First-principles data

| compound | space group | case | method | volume [Å³ per atom] | measured |
|---|---|---|---|---|---|
| monoclinic KRb5Cu2Br4 | C2/m | - | HSE06 | 43.0 | - |
| C15 ScNi2 | - | at 5 GPa | r2SCAN+rVV10 | 12.9 | ScNi2 (Fd-3m) at ambient pressure: volume = 13.72 Å³/atom (diffraction) |
| trigonal Cd3Zn3Se5Te | P3m1 | (0001) biaxial strain, ε = -0.8% | Stillinger-Weber (force field) | 25.8 | - |
| tetragonal VIr4Ni3 | I4/mmm | - | PBEsol | 12.6 | - |
| cubic TaPt3 | Pm-3m | - | r2SCAN | 15.7 | TaPt3 (Pmmn): volume = 15.39 Å³/atom (diffraction) |
| SnNiIn2 | P3m1 | - | PET-OMat-S (machine-learned potential) | 22.9 | - |
| tetragonal TaV5Rh2 | P-4m2 | - | SCAN | 13.8 | - |
| NiAg5In4 | C2/m | +1.2% biaxial strain in the (001) plane | PET-OMat-S (machine-learned potential) | 21.6 | - |
| orthorhombic TiCoSi | Pnma | at 8 GPa | PET-MAD-S 1.6 (machine-learned potential) | 12.2 | - |
| hexagonal Ti4AlGeC2 | P-6m2 | - | PBEsol | 13.3 | - |
| monoclinic Ba2YZrO6 | C2/m | at 5 GPa | MACE-MPA-0 (machine-learned potential) | 15.7 | - |
| orthorhombic BaCu2O3 | Cmmm | (001) biaxial strain, ε = -1% | SevenNet-0 (machine-learned potential) | 15.3 | - |
| Rh2Ir4In7Sn | Pm | - | r2SCAN | 20.5 | - |
| tetragonal Ir4Ag3 | I4/mmm | - | SevenNet-l3i5 (machine-learned potential) | 16.0 | - |
| tetragonal TiCo4Al3 | P4/mmm | (110) biaxial strain, ε = +2.4% | PET-OMat-S (machine-learned potential) | 12.3 | - |
| orthorhombic Cs2SiAsP | Ima2 | - | PBEsol | 33.6 | - |